DFT results

- Ge3N4 [I-43d]: PET-MAD-S 1.6 (machine-learned potential) hardness (Vickers, empirical estimate) 16.65 GPa, longitudinal wave velocity of the polycrystalline aggregate 7.809 km s⁻¹, aggregate shear-wave velocity V<sub>S</sub> 4.367 km s⁻¹, θ<sub>D</sub> from elastic constants 646.1 K [observed: Ge3N4 (Fd-3m): nanoindentation hardness 31 GPa (polycrystal, nanoindentation)]
- GeSb2Se2Te2 [Imm2]: PET-OMat-S (machine-learned potential) min. optical phonon freq. at Γ (imag. as negative) -76.55 cm⁻¹